DFT results

Calculations on the cerium sulfide CeS [#225] with vdW-DF2 yield a c33 of 160 GPa, a c44 of 25.9 GPa and a c66 of 25.9 GPa. Calculations on rhombohedral Bi2Te3 with rev-vdW-DF2 yield a c33 of 32.1 GPa, a c44 of 22.6 GPa and a c66 of 24.3 GPa. Measurements on it find a C33 of 47.68 GPa (single crystal, 300 K), a C44 of 25 GPa (Brillouin scattering near the c axis) and a C66 of 23.35 GPa (single crystal, 300 K, sound velocity). Calculations on CaCu5-type LaNi5 with rVV10 yield a c33 of 255 GPa, a c44 of 60.3 GPa and a c66 of 46.8 GPa. When it is measured, the C33 is 230 GPa (hexagonal) and the C44 is 59.9 GPa (hexagonal). With vdW-DF3-opt2, we obtain for alpha-WB a c33 of 587 GPa, a c44 of 225 GPa and a c66 of 255 GPa. Calculations on CoP3 skutterudite with PBE+D3 yield a c33 of 339 GPa, a c44 of 117 GPa and a c66 of 117 GPa. Calculations on monazite-(Nd) (NdPO4) with PBE0 yield a c33 of 185 GPa, a c44 of 57.1 GPa and a c66 of 54.4 GPa. With RPBE, we obtain for orthorhombic LaGaO3 [#62] a c33 of 262 GPa, a c44 of 81.0 GPa and a c66 of 91.8 GPa. Calculations on 2H-MoSe2 with rVV10 yield a c33 of 53.8 GPa, a c44 of 13.7 GPa and a c66 of 59.5 GPa. Measurements on MoSe2 (P63/mmc) find a C33 of 54.9 GPa (femtosecond pump-probe), a C44 of 18.8 GPa (single crystal, micro-Brillouin light scattering) and a C66 of 71 GPa (single crystal, micro-Brillouin light scattering).